Computed values

| crystal | symmetry | case | functional | remark | result | lab value |
|---|---|---|---|---|---|---|
| Mg2ScSn | P4/mmm | -1.2% biaxial strain in the (001) plane | HSE | - | electronic DOS in a window of about ±0.2 eV centered on the Fermi energy 0.285 states/eV per atom; ⟨vF⟩ 8.235 10⁵ m/s; E(ε) − E(0) 2.914 meV atom⁻¹; average in-plane normal stress (+ tensile, − compressive) -1.925 GPa | - |
| B11 TiAg | P4/nmm | - | r²SCAN+D3(BJ)-ATM | - | mean atomic volume 16.9 Å3/atom | TiAg (P4/mmm): volume 17.17 Å³/atom (diffraction) |
| CdHg2Zn3S6 | Pmm2 | - | PET-OMat-S+D3(BJ) (machine-learned potential) | - | bulk modulus B 66 GPa | - |
| In2Al3P2As3 | R3m | - | PET-MAD-S 1.6 (machine-learned potential) | - | GH 35.54 GPa; aggregate Young's modulus Y (VRH) 90.45 GPa; c11 119.3 GPa; c12 42.75 GPa; c13 34.59 GPa; c33 134.4 GPa | - |
| Ti5S2Se6Te2 | P3m1 | +2% biaxial strain in the (0001) plane | r²SCAN+rVV10 | - | a-axis lattice constant 3.626 angstrom; unit-cell parameter c 30.55 angstrom; ρ_calc 4.927 g cm⁻³; avg. NN distance rNN 2.556 angstrom; distance from selenium to the closest atom in its first coordination shell 2.524 angstrom; distance from Se to its farthest first-shell neighbor 2.594 angstrom | - |
| TaVC | P31m | - | r²SCAN+SOC | - | mean atomic volume 12.3 Å3/atom | - |
| LuScV2O8 | I-4m2 | - | HISS | - | mean atomic volume 12.1 Å3/atom | - |
| magnesium peroxide | Pa-3 | -3% biaxial strain in the (001) plane | GW (G0W0 from HSE06) | - | calculated band-gap energy 8.48 eV | MgO2 (Pa-3): optical gap 4.41 eV (nanostructure, UV-Vis absorption) |
| CaBr2Cl2 | P-1 | - | optB88-vdW | - | direction-averaged hole mass mh (harmonic mean) 1.462 m0; alloy formation enthalpy from the P-1 parent compounds CaCl4 and CaBr4 -0.172 meV atom⁻¹ | - |
| Hf2ZrSe4Te2 | P3m1 | at 2 GPa | rev-vdW-DF2 | - | mean atomic volume 25.1 Å3/atom | - |
| Sc3Os2Au | P4/mmm | - | HSE | - | electronic DOS in a window of about ±0.4 eV centered on the Fermi energy 0.311 states/eV per atom; maximum zone-centre vibrational frequency of the computational cell 338.6 1/cm | - |
| Sc4Al2CN | P-3m1 | - | mBEEF | - | mean atomic volume 17.0 Å3/atom | - |
| CdZn3Se3Te | Cm | -3% uniaxial strain along [001] | Stillinger-Weber (force field) | without LO-TO splitting | highest-frequency Γ mode without LO–TO splitting 320 1/cm | - |
| Tl2SnZn2Te4 | C2/m | - | PET-OMAD-S (machine-learned potential) | - | mean atomic volume 30.0 Å3/atom | - |
| Cd3In2GaBi3S3 | Cm | on the lattice of Cd3In2GaSb3S3 | r²SCAN | - | avg. NN distance rNN 2.540 angstrom; ⟨dNN⟩ (Bi site, 4-fold coordination) 2.765 angstrom | - |
| InGa3Sb2As2 | Pm | - | PBEsol+D3(BJ) | doubtful: it includes the strain energy of another functional's geometry | alloy formation enthalpy from the Pm parent compounds InGa3Sb4 and InGa3As4 21.54 meV atom⁻¹ | - |
| SnVTe4 | P-6m2 | - | TASK | - | magnetic moment per atom 0.17 μB per atom | - |
| Y2S2Se | Immm | - | optB88-vdW | - | formation energy from the elements -2.30 eV atom⁻¹ | - |
| Fe3CoNi | Cmcm | - | SOGGA | doubtful: the cell and its end members may not have kept one structure | alloy formation enthalpy from the Fmmm parent compounds Fe3Co2 and Fe3Ni2 47.06 meV atom⁻¹ | - |
| magnesium tetraphosphide | P21/c | at 5 GPa | PET-MAD-S 1.6 (machine-learned potential) | - | average lattice thermal conductivity at room temperature 11.59 W/m-K; Tr(κL)/3 at room temperature with zero isotopic mass variance 11.71 W/m-K | - |
| Ag4Au4Se3S | Cm | - | PET-OMat-S+D3(BJ) (machine-learned potential) | doubtful: it relaxed to a cell whose proportions differ from the given one's by over 8% | formation energy from the elements 0.02 eV atom⁻¹ | - |
| MnPd2Pb | Fm-3m | +2.4% biaxial strain in the (001) plane | LAK | - | mean atomic volume 19.0 Å3/atom | - |
| CsRbSr2As2 | P4mm | - | LDA | - | formation energy from the elements -0.83 eV atom⁻¹ | - |
| Y3CuSnSe7 | P63 | - | HSE | - | calculated band-gap energy 1.97 eV | - |